Simulation summary

Be4Sb2Te3 (No. 115)
functional: DFT-r2SCAN
crystallographic density Dx: 4.95 g/cc
ΔE vs. competing phases: 47 meV/atom
E_coh per atom: 3.28 eV atom⁻¹

Ga2GeNi3 (No. 191)
functional: DFT-r2SCAN
K0: 149 GPa

ReIr4 (I4/m), (120) surface
functional: DFT-r2SCAN
γ_surf: 3.18 J m⁻²

CeSe3Tb (No. 161), neutral Tb vacancy (V_Tb), Tb-rich regime
functional: DFT-r2SCAN
E_f: 5.55 eV

PbFCl-type lanthanum sulfofluoride, (111)-oriented surface
functional: DFT-r2SCAN
γ_surf: 0.72 J m⁻²

Hf3Sb2 (I4/mmm)
functional: DFT-r2SCAN
net spin moment: 0.00 μB/atom

C2HgSb2Zr3 (No. 166), (0001)-oriented surface
functional: DFT-r2SCAN
γ_surf: 0.09 J m⁻²

Bi4NaS7 (No. 164)
functional: r2SCAN+rVV10
average volume per atom: 25.1 A^3/atom

rhombohedral potassium metaniobate (No. 160)
functional: DFT-HSE06
calculated E_gap: 3.68 eV

Be4O6Th (No. 121)
functional: DFT-r2SCAN
K0: 211 GPa

cristobalite-type boron orthophosphate (No. 82)
functional: DFT-r2SCAN
ion-clamped dielectric constant (r²SCAN): 2.56
measured: electronic permittivity = 2.7 (tetragonal I-4, single crystal, in the basal plane, 300 K, FTIR reflectivity)

Ti7WCu8P12 (Pm)
functional: DFT-r2SCAN
net spin moment: 0.00 μB/atom

CaMg7O8 (No. 69), ion: H, by: interstitial, directions: 1
functional: r2SCAN (on a learned potential's structures, which DFT didn't relax again where its forces were small, with any size correction from that potential's own relaxations)
migration energy Em of H_i along the easiest route: 0.2 eV

Al2Mn (No. 15), nonmagnetic calculation
functional: DFT-r2SCAN
formation energy: -0.04 eV atom⁻¹

BaRu4Sc4 (No. 139)
functional: DFT-r2SCAN
average volume per atom: 20.0 A^3/atom

Si2ThY (No. 51), (111)-oriented surface
functional: DFT-r2SCAN
γ_surf: 1.11 J m⁻²

Mg7Cd8Zn16SnTe32 (Cm)
functional: HSEsol
average volume per atom: 30.7 A^3/atom

Li12Ge2S5 (R-3m)
functional: r2SCANh
calculated Eg (direct): 1.93 eV
calculated E_gap with SO coupling: 1.51 eV
crystallographic density Dx: 2.14 g/cc
ΔE vs. competing phases: 14 meV/atom

Zn4Be16Se19 (I-4), (310) surface
functional: r2SCAN+rVV10
γ_surf: 0.68 J m⁻²

CuHfMg13Mo4N20Ta (No. 4), (100)-oriented surface
functional: DFT-r2SCAN
γ_surf: 1.23 J m⁻²

LiOs4Ta3 (No. 139), (314)-oriented surface
functional: DFT-r2SCAN
work function φ: 4.08 eV

In3SbO7 (P-1)
functional: HSEsol
calculated Eg (direct): 2.91 eV
calculated E_gap with SO coupling: 2.76 eV
crystallographic density Dx: 7.35 g/cc
ΔE vs. competing phases: 67 meV/atom

MgScAlO4 (P2/m)
functional: DFT-HSE06
calculated E_gap: 5.95 eV

CN2Yb (No. 166)
functional: DFT-HSE06
calculated E_gap: 1.89 eV